Calculated properties

At the PW91 level, AuGaOS in P3m1 shows a mean density of states in a window of roughly ±0.2 eV centred on EF of 0.480 states/eV per atom and a mean Fermi speed of 2.444 10⁵ m/s. According to r2SCAN+D4, 2H-SiC in P63mc (started as wurtzite) has an atomic volume of 10.3 Å³/atom. Measurements on SiC (P63mc) find a volume of 10.34 Å³/atom (diffraction). At the DFT-PBE level, the Li-Ag-In-Sn compound Li₄AgInSn₂ in R-3m (-0.75% uniaxial strain along [11-20]) shows a ⟨ε⊥⟩ of 0.271 %. According to PW91+U, Li₆MnCl₈ (lithium manganese chloride) in Fm-3m has a net spin moment of 0.33 μ_B/atom. At the DFT-PBEsol level, Pt₃PdSi₄ (platinum palladium silicide) in Pm (+2% biaxial strain in the (010) plane, other dimensions held) (remark: doubtful) shows an energy difference ΔE with respect to the unstrained lattice of 14.51 meV per atom. According to PET-MAD-S 1.6 (machine-learned potential), NbP (niobium phosphide) in P-6m2 has a Debye temperature from elastic wave velocities of 547.7 K. According to mBJ, AlBNP in P-6m2 has a harmonic average of the effective mass of holes over crystal directions of 0.326 mₑ. At the DFT-HSE06 level, Tl₂PbSnICl₅ in Pmmm shows a calculated bandgap of 1.75 eV. At the vdW-DF-cx level, the Fe-Ga compound FeGa₃ in P4₂/mnm shows an atomic volume of 15.8 Å³/atom. Experiment gives it a volume of 16.07 Å³/atom (diffraction). At the DFT-PBEsol level, KRbFBr in Pmmm (at 3 GPa) shows an atomic volume of 23.7 Å³/atom. According to GFN1-xTB (tight binding), AlB3N4 in Imm2 (at 6 GPa) (remark: doubtful: the gap is so narrow that the bands may be inverted) has a harmonic average of the effective mass of holes over crystal directions of 1.293 mₑ. At the DFT-PBEsol level, ZrSi4C5 in I-4 shows an average electron effective mass of 0.84 mₑ. At the GFN1-xTB (tight binding) level, Ga₃AlP₃As in Cm (-1.5% biaxial strain in the (010) plane) shows an energy difference ΔE with respect to the unstrained lattice of 4.264 meV per atom and a mean in-plane stress σ∥ (positive = tensile) of -2.082 GPa. According to DFT-PBEsol, alpha-cristobalite SiO2 in P41212 has an average electron effective mass of 0.54 mₑ. In experiments on SiO2 (amorphous), the electron mass is 0.5 m_e (film, tunnelling effective mass, thermally grown thin oxide, Fowler-Nordheim tunnelling). According to DFT-PBEsol, a sheet of ZrSn2SSe5 (on the lattice of TiSn2SSe5) (remark: doubtful) has a CBM depth below vacuum of 5.62 eV. At the MACE-MPA-0+D3(BJ) (machine-learned potential) level, Ga₃AlO₆ (gallium aluminum oxide) in R3 (-1.2% uniaxial strain along [1-100]) shows an atomic volume of 9.4 Å³/atom.